## PdRh3Ni4As2P2 (space group Pmm2)
GGA-PBEsol results
calculated energy gap: 0.0 eV

## WTl$_4$O$_5$ (space group I4, No. 79)
HSE results
calculated energy gap: 2.7 eV

## ordered ZnGeP$_{0.5}$As$_{1.5}$ (space group C2, No. 5)
HSE results
calculated energy gap: 1.3 eV

## ordered Sc$_2$BiSe$_{0.5}$S$_{0.5}$ (space group I$\bar{4}$m2, No. 119)
HSE results
calculated energy gap: 0.0 eV

## CdLi$_2$GeS$_4$ (space group I$\bar{4}$2m, No. 121)
B1WC results
calculated energy gap: 3.3 eV
experimental value: CdLi2GeS4 (Pmn21): band gap = 3.15 eV

## Rh$_3$PtCo$_4$ (space group R3m, No. 160), on the lattice of Co4PtMn3
r²SCAN results
calculated energy gap: 0.0 eV

## ordered In$_{0.5}$Al$_{0.5}$BP$_2$ (space group P3m1, No. 156), -3% biaxial strain in the (0001) plane
r²SCAN results
calculated energy gap: 0.0 eV

## TaCuTe2 (space group P2_1/m)
GGA-PBEsol results
calculated energy gap: 0.0 eV

## Al$_5$Ni$_2$Hf (space group I4/mmm, No. 139)
HSE12s results
calculated energy gap: 0.0 eV

## chromous bromide (space group C2/m, No. 12)
PBEsol+SOC results
calculated energy gap: 0.4 eV

## manganese monogermanide (space group P2$_1$3, No. 198), +3% uniaxial strain along [001], other dimensions held
HSE12s results
calculated energy gap: 0.0 eV
experimental value: unstrained MnGe (P213): band gap = 0 eV (a metal, no gap)

## In3P2Sb (space group P31m)
r²SCAN results
remark: doubtful: the gap is so narrow that the bands may be crossed or inverted
calculated energy gap: 0.1 eV

## RhSn2 (space group Fm-3m)
HSE12s results
calculated energy gap: 0.0 eV
experimental value: RhSn2 (C16, I4/mcm): band gap = 0 eV (a metal, no gap)

## cotunnite-type lead dibromide
evGW@r²SCAN results
calculated energy gap: 4.6 eV
experimental value: optical gap = 3.93 eV (8 K, two-photon excitation spectroscopy)

## C$_{26}$H$_{12}$Se$_8$ (space group P$\bar{1}$, No. 2), on the lattice of C26H12S8
r²SCAN+D3(BJ) results
calculated energy gap: 1.3 eV

## ordered In$_{1.5}$Al$_{0.5}$NP (space group Cm, No. 8)
optB88-vdW results
calculated energy gap: 0.0 eV

## Pb$_2$Pd$_9$Ge (space group P$\bar{3}$m1, No. 164)
mBEEF results
calculated energy gap: 0.0 eV

## Mn2NiZnC (space group P4/mmm), spins parallel
r²SCAN results
calculated energy gap: 0.0 eV

## AuPdLa$_2$O$_6$ (space group R$\bar{3}$, No. 148)
PBEsol+DMFT results
calculated energy gap: 0.0 eV

## Na$_2$CsAs (space group Fm$\bar{3}$m, No. 225)
GW (G0W0@HSE06) results
calculated energy gap: 1.8 eV

## SnAlSb (space group P$\bar{3}$m1, No. 164)
HSE results
calculated energy gap: 0.9 eV

## Ga6AlN3As4 (space group Imm2), +1.12% shear strain between [010] and [001]
HSE results
calculated energy gap: 0.4 eV

## Ca4Zn2N2BiSb (space group P4/mmm)
DFT-LDA results
calculated energy gap: 0.0 eV

## Ta$_2$SrSb$_2$O$_{11}$ (space group Cm, No. 8)
r²SCAN results
calculated energy gap: 2.6 eV